Computed values

formula, space group, method, remark, result, lab value
InSn3Sb, R-3m, r2SCAN+rVV10, -, ΔEf -0.1 eV/atom, -
NaAuF2, R-3m, HSE06, -, calculated Eg^dir 4.21 eV; bandgap calculated with spin–orbit coupling (SOC) 2.70 eV, -
CuInO3, Pnma, HSE06, -, calculated Eg^dir 2.26 eV; density ρ 7.34 g cm⁻³; decomposition energy ΔEd (compound minus competing phases) 200 meV atom⁻¹, -
LiMnOs3, C2/m, r2SCAN, -, ΔEf 0.0 eV/atom, -
Y2Ni2S5, Pnma, r2SCAN+rVV10, -, magnetic moment 0.0 μ_B/atom, -
GeIrO3, Pm, r2SCAN, -, volume per atom 10 A^3/atom, -
TiIrBe2, Fm-3m, r2SCAN, -, density ρ 9.47 g cm⁻³; E_coh per atom 5.45 eV/atom; Fermi-level density of states 0.304 per eV per atom, -
KMn4F12, R-3, r2SCAN+U, -, shear modulus μ 39 GPa; Young's modulus 97 GPa, -
Nb4Si3, C2/c, r2SCAN, -, volume per atom 16 A^3/atom, -
MnAlB3O7, Cmme, r2SCAN+U, -, density ρ 3.79 g cm⁻³; decomposition energy ΔEd (compound minus competing phases) 62 meV atom⁻¹, -
Fe4CuAl5, P4/m, r2SCAN, -, density ρ 5.57 g cm⁻³; decomposition energy ΔEd (compound minus competing phases) 25 meV atom⁻¹; E_coh per atom 4.27 eV/atom; Fermi-level density of states 0.34 per eV per atom, -
rhombohedral BiAlO3, -, r2SCAN, -, shear modulus μ 72 GPa; Young's modulus 183 GPa, -
Ti4Fe3Pd4Sn4(111) surface, P-43m, r2SCAN, -, γ_surf 1.7 J/m2, -
GeB2Se5, P-1, r2SCAN+rVV10, -, density ρ 4.31 g cm⁻³; decomposition energy ΔEd (compound minus competing phases) 36 meV atom⁻¹; E_coh per atom 3.97 eV/atom, -
CaAlC2, P2_1/m, r2SCAN+rVV10, -, ΔEf -0.2 eV/atom, -
FeScGaAlN4, P3m1, r2SCAN, the magnetic order is undecided, site magnetic moment (max.) 3.25 Bohr magnetons; μ_0M_s 0.00 T; modulus of the electron spin polarization P(EF) 0.00 %, -
Li2Hf2IrPtAlSn, I2_12_12_1, r2SCAN, -, volume per atom 16 A^3/atom, -
SmGdCrNiSi4, Pmmn, r2SCAN, -, ΔEf -0.7 eV/atom, -
Sc2Si5Sb3, P-1, r2SCAN+rVV10, -, ΔEf -0.3 eV/atom, -
ScNbF7, Imma, HSE06+D3, the magnetic order is undecided, site magnetic moment (max.) 0.44 Bohr magnetons; μ_0M_s 0.00 T; energy by which FM order is favored over the best competing order 0.0 meV per magnetic atom, -
AlPO4, Cc, r2SCAN, -, high-frequency dielectric constant ε∞ (r2SCAN) 2.08, "AlPO4 (P3221): electronic permittivity = 2.35 (along c, optical value quoted from Weber's handbook)"
Sn3GeS4, R3, r2SCAN+rVV10, -, density ρ 4.52 g cm⁻³; decomposition energy ΔEd (compound minus competing phases) 61 meV atom⁻¹; E_coh per atom 3.75 eV/atom, -
CaFeCuAs2, P3m1, r2SCAN, -, volume per atom 19 A^3/atom, -
Sb2SiS5, P-1, r2SCAN+rVV10, -, calculated energy band gap 2.2 eV, -